Calculated properties

HfW2Mo3N6 (P-3m1), at 8 GPa
functional: DFT (PBEsol)
atomic volume: 9.9 A^3/atom

ScGaY2N4 (P-42m)
functional: DFT (PBE)
atomic volume: 15.8 A^3/atom

wurtzite InP (P63mc)
functional: r2SCAN+rVV10
atomic volume: 25.5 A^3/atom
experiment: InP (F-43m): volume 25.41 Å³/atom (diffraction)

HfTiSi4 (Amm2), -1% biaxial strain parallel to (010)
functional: PET-OMAD-S (machine-learned potential)
atomic volume: 14.7 A^3/atom